Computed values

[GGA-PBEsol] orthorhombic HfTaN (Pmn2_1, no. 31), Pmn21-type order, 50% pairs of dissimilar atoms: DOS within ~0.4 eV of EF = 0.313 states/eV per atom, energy measured from that of the Pm ordering with an unlike-pair fraction of 50% = -18.27 meV per atom
[rSCAN] WMoIrO9 (P4mm), at 12 GPa (remark: doubtful: the average over energy may be far from the value at the Fermi level itself, and can even change the other way): DOS within ~0.4 eV of EF = 0.227 states/eV per atom
[GGA-PBEsol] tetragonal Lu2CoAl8 (P4/mmm, no. 123), at 3 GPa: DOS within ~0.4 eV of EF = 0.309 states/eV per atom
[LAK] HfNb2TiO8 (Cmm2), +4.5% biaxial strain in the (010) plane, other dimensions held (remark: doubtful: the average over energy may be far from the value at the Fermi level itself, and can even change the other way): DOS within ~0.4 eV of EF = 0.374 states/eV per atom
[r²SCAN] monoclinic PtPdSi2 (P2_1/m, no. 11): DOS within ~0.4 eV of EF = 0.241 states/eV per atom
[AM05] ZrTi3Si4 (Cc), +1.5% biaxial strain in the (001) plane, other dimensions held: DOS within ~0.4 eV of EF = 0.428 states/eV per atom
[GGA-PBEsol] NaMo6Se8 (R-3): DOS within ~0.4 eV of EF = 0.552 states/eV per atom
[PBE+D3(BJ)] orthorhombic WHf3S8 (Imm2, no. 44): DOS within ~0.4 eV of EF = 0.331 states/eV per atom
[r²SCAN] monoclinic CuAlMo2Se8 (P2, no. 3): DOS within ~0.4 eV of EF = 0.567 states/eV per atom
[r²SCAN] monoclinic In5GaSb6 (C2/m, no. 12), at 2 GPa (remark: doubtful): DOS within ~0.4 eV of EF = 0.495 states/eV per atom
[GGA-PBEsol] orthorhombic vanadium monosulfide (Cmcm, no. 63): DOS within ~0.4 eV of EF = 0.728 states/eV per atom
[GGA-PBEsol] cubic MgCuAl4O8 (F-43m, no. 216) (remark: doubtful): DOS within ~0.4 eV of EF = 0.237 states/eV per atom, spin polarization near EF = -79.59 %
[GGA-PBEsol] monoclinic AgCuIn (Cm, no. 8): DOS within ~0.4 eV of EF = 0.230 states/eV per atom
[GGA-PBE] monoclinic WMo6C7 (Cm, no. 8), (100)-plane biaxial strain: -1%: DOS within ~0.4 eV of EF = 0.215 states/eV per atom, total energy per atom referenced to zero strain = 5.100 meV per atom, mean biaxial stress (tension positive) = -7.938 GPa
[PBE+D3(BJ)] SbB2N3 (Cmc21): DOS within ~0.4 eV of EF = 0.180 states/eV per atom
[PBE+D3(BJ)] orthorhombic TaMo3S6Se2 (Imm2, no. 44), +1% uniaxial deformation along [100] (remark: doubtful): DOS within ~0.4 eV of EF = 0.238 states/eV per atom
[GGA-PBEsol] hexagonal TiPt6Si6 (P6/mmm, no. 191), at 10 GPa: DOS within ~0.4 eV of EF = 0.521 states/eV per atom, spin polarization near EF = 3.13 %
[r²SCAN] tetragonal potassium cobalt fluoride (P4/mmm, no. 123), at 6 GPa (remark: doubtful: the run may have ended in a false, metastable or unconverged electronic or spin state): DOS within ~0.4 eV of EF = 0.671 states/eV per atom, largest on-site spin moment = 2.720 Bohr magnetons [experimental value: KCoF3 (P4/mmm) at ambient pressure: ordered moment = 3.33 μB (powder, for Co, neutron diffraction)]
[GGA-PBE] rhombohedral MnOsPtGa (R3m, no. 160), +1.5% uniaxial deformation along [0001]: DOS within ~0.4 eV of EF = 0.616 states/eV per atom, largest on-site spin moment = 3.443 Bohr magnetons, total energy per atom referenced to zero strain = 2.616 meV per atom, uniaxial stress (+ tensile, − compressive) = 4.056 GPa
[rSCAN] trigonal Hf2Si4C3Ge3 (P3m1, no. 156): DOS within ~0.4 eV of EF = 0.263 states/eV per atom
[vdW-DF-cx] orthorhombic HfNb3O8 (Pmm2, no. 25) (remark: doubtful): DOS within ~0.4 eV of EF = 0.745 states/eV per atom
[r²SCAN] Ti7CN6 (R-3m): DOS within ~0.4 eV of EF = 0.382 states/eV per atom
[revPBE] cubic zirconium monosilicide (Pm-3m, no. 221): DOS within ~0.4 eV of EF = 1.277 states/eV per atom, ΔE relative to Cmmm = 218.8 meV per atom
[GGA-PBEsol] orthorhombic Ag2PbGeS4 (Aem2, no. 39): DOS within ~0.4 eV of EF = 0.125 states/eV per atom, total energy with respect to the I-4-ordered phase = 61.18 meV per atom